First-principles data

Compound  Space group  Case  measured  Theory  Cell volume per atom [Å³ per atom]
GaAl2N3 (gallium aluminum nitride)  P-3m1  uniaxially strained by -1% along [11-20]  -  GGA-PBEsol  8.6
HfSi (hafnium silicide)  F-43m  -  HfSi (Pnma): volume 16.97 Å³/atom (diffraction)  r2SCAN+SOC  27.6
GaBNAs  P-6m2  -2% (0001) biaxial strain  -  rev-vdW-DF2  15.7
WMoC (tungsten molybdenum carbide)  P-3m1  -  -  r²SCAN  12.5
BaSnN2  P4/nmm  -  -  HISS  17.4
Au3Cu2  Immm  -  -  GGA-PBEsol  14.8
In4As2NP  Cm  uniaxially strained by +3% along [001]  -  GGA-PBEsol  24.1
LiAgIn2Se4 (lithium silver indium selenide)  I-4  -  -  MACE-MPA-0+D3(BJ) (machine-learned potential)  26.5
PbCd2Hg2Se5 (lead cadmium mercury selenide)  I-4m2  -  -  LDA  29.6
intermetallic Ta2ZnAl  Amm2  +3% (001) biaxial strain  -  BEEF-vdW  17.2
intermetallic VZn7  Fm-3m  -  -  r²SCAN  13.9
Ba2HgO2Br2  C2/m  -  -  GGA-PBEsol  25.6
Sr2NF  R-3m  -  -  LDA  17.6
tetradymite-type Bi2Te2Se  -  uniaxially strained by -3% along [1-100]  -  LDA  30.9
PbGe2Si5  I-42m  -  -  PET-OMAD-S (machine-learned potential)  22.6
WSe3 (tungsten selenide)  Pm-3m  +1.6% (001) biaxial strain  -  r²SCAN  30.4
ZrGa2Al3  P-4m2  -  -  SevenNet-0 (machine-learned potential)  18.1
intermetallic Ti3TaIr2  Cmmm  -  -  LDA  14.8
intermetallic IrNiCu  I4mm  P = 7.5 GPa  -  r2SCAN+SOC  11.8
c-BAs  -  uniaxially strained by -0.8% along [110]  unstrained BAs (F-43m): volume 13.63 Å³/atom (diffraction)  LDA  13.2
intermetallic NiTa7  P4/mmm  -  -  GGA-PBEsol  16.7
Ti2MoAl2  Amm2  -  -  r²SCAN  15.9
Pb2MgSSe2  Imm2  -  -  TM  25.1
ordered PbSe0.6Te0.4  Immm  -  -  r²SCAN  31.6
cubic CsCdCl3  -  +4.5% (001) biaxial strain  unstrained CsCdCl3 (Pm-3m): volume 28.12 Å³/atom (diffraction)  r²SCAN  30.9
ordered MgSn0.5Ge0.5Se3  R3  -  -  rMS-RPBEl  24.2
intermetallic Ta3Co2Rh3  Cmmm  -  -  r2SCAN+rVV10  14.2
intermetallic VCu3  P4/mmm  -  -  r2SCAN+SOC  11.9
NbTiN (niobium titanium nitride)  P4/nmm  -  -  r2SCAN+SOC  13.0
RbTaF6  Fm-3m  -  -  PET-MAD-S 1.6+D3(BJ) (machine-learned potential)  25.8
intermetallic CoMo3  Immm  uniaxially strained by -0.5% along [001]  -  HSE  14.6
Ba2AuAs (barium gold arsenide)  R3m  -  -  r²SCAN  38.2